Simulation summary

| Compound | Symmetry | Case | Theory | Result | experimental value |
|---|---|---|---|---|---|
| wurtzite cadmium telluride | P63mc, #186 | uniaxial strain ε = -1% along [0001] | PBE+D3(BJ) | average volume per atom 34.8 Å³/atom | unstrained CdTe (F-43m): volume 34.01 Å³/atom (diffraction) |
| MoSSe | - | 2D sheet, in-plane ε_xx = ε_yy = -3% | SCAN | E_vac − E_VBM 5.67 eV | - |